Simulation summary

Calculations on ScV2B6 (P6/mmm) with PBEsol yield a C33 of 449.0 GPa, a C44 of 252.6 GPa, a ν_H of 0.136, a speed of sound (longitudinal, polycrystalline) of 11.23 km/s, a shear sound speed (polycrystalline) of 7.290 km/s and a Debye temperature Θ_D from the average sound velocity of 1177 K.
Calculations on AlGa4NP4 (P1) ((001) biaxial strain, ε = -0.8%) with HSE06 yield a cell parameter a of 5.215 Å, a b of 6.368 Å, a unit-cell parameter c of 6.451 Å, a D_calc of 4.119 g cm⁻³, a mean NN distance of 2.146 Å and a shortest P–neighbor distance in the first coordination shell of 2.327 Å.
Calculations on Ta2Ag9Ni (P4/mmm) with HISS (remark: doubtful) yield a total magnetic moment per atom of 0.42 Bohr magnetons per atom.
With r2SCAN, we obtain for Al3B4N6As (R3m) (+1.6% biaxial strain in the (0001) plane, other dimensions held) (remark: doubtful: a label or description may not fit the structure that was computed) a distance from As to its farthest first-shell neighbor of 1.954 Å.
Calculations on beta-TeO2 with RS-DDH yield a theoretical lowest direct band-gap energy E_dir of 3.864 eV. Experimentally, it has an optical gap of 3.7 eV (optical absorption).
With PET-OMat-S (machine-learned potential), we obtain for K2FeF5 (P4/mmm) a cell volume per atom of 18.4 Å³/atom. Experimentally, K2FeF5 (C2/m) has a volume of 15.10 Å³/atom (296 K, diffraction).
With PET-OMat-S (machine-learned potential), we obtain for Lu2N (P6_3mc) a C44 of 15.05 GPa, a ν_H of 0.310, a speed of sound (longitudinal, polycrystalline) of 3.479 km/s, a shear sound speed (polycrystalline) of 1.825 km/s and a Debye temperature Θ_D from the average sound velocity of 227.5 K.
With PET-OMat-S (machine-learned potential), we obtain for MgIn2S3 (P-3m1) a cell volume per atom of 21.3 Å³/atom.
Calculations on Ni3Ir2PtCu9 (Cm) with HISS yield a theoretical bandgap energy of 0.00 eV.
Calculations on Cs2TlRhCl6 (Fm-3m) with PBEsol yield a cell volume per atom of 29.0 Å³/atom.
Calculations on SrGeP2O8 (C2/m) (+1.2% biaxial strain in the (001) plane) with HSE06 yield a theoretical bandgap energy of 6.26 eV.
With PBEsol, we obtain for RbYbSe2 (R-3m) (remark: doubtful: two programs disagree under PBEsol) a cell volume per atom of 29.6 Å³/atom.
Calculations on TiSn2S3Se3 (R3) ([11-20] axis strained uniaxially by +2%) with PET-OMat-S+D3(BJ) (machine-learned potential) yield an E(ε) − E(0) of 2.431 meV/atom and a tension-positive uniaxial stress of 1.679 GPa.
With r2SCAN, we obtain for AsAl3N2P2 (P3m1) a cell volume per atom of 15.9 Å³/atom.
With SCAN, we obtain for Hf2Co6B (Fm-3m) ((001) biaxial strain, ε = +1.5%) a total magnetic moment per atom of 0.33 Bohr magnetons per atom.
With N12, we obtain for Ag7Cu (R-3m) ((0001) biaxial strain, ε = -3%) a density of electronic states g(E) within roughly 0.2 eV on either side of the Fermi level of 0.260 states/eV per atom.
With HSE06, we obtain for RbCuMnTe2 (I-4m2) ([001] axis strained uniaxially by -1.2%) a mean transverse strain ε_trans of 0.251 %.
With PBEsol, we obtain for KNaLiNiO2 (I-4m2) a cell volume per atom of 14.6 Å³/atom.
Calculations on Mg7MnO8 (P4/mmm) ([110] axis strained uniaxially by -0.5%) with PBEsol yield a cell volume per atom of 9.5 Å³/atom.
Calculations on Sr2AuZn (P2_1/m) (under biaxial strain of +1.5% in the (001) plane, other dimensions fixed) with BEEF-vdW yield a density of electronic states g(E) within roughly 0.2 eV on either side of the Fermi level of 0.692 states/eV per atom.
With Hartree-Fock, we obtain for cubic perovskite TlNiF3 (Pm-3m) (+1% biaxial strain in the (110) plane) a total magnetic moment per atom of 0.00 Bohr magnetons per atom. When unstrained TlNiF3 (6H, P63/mmc) is measured, the saturation moment per atom is 0.084 μB (77 K).
With r2SCAN, we obtain for Ca2Ni6Cu3Ag (Imm2) a cell volume per atom of 14.4 Å³/atom.
With SG4, we obtain for Hf3Ge2 (P4/mbm) a density of electronic states g(E) within roughly 0.2 eV on either side of the Fermi level of 0.688 states/eV per atom.
With LDA, we obtain for NpCuAsO (P4/nmm) a ΔE_f of -1.45 eV/atom.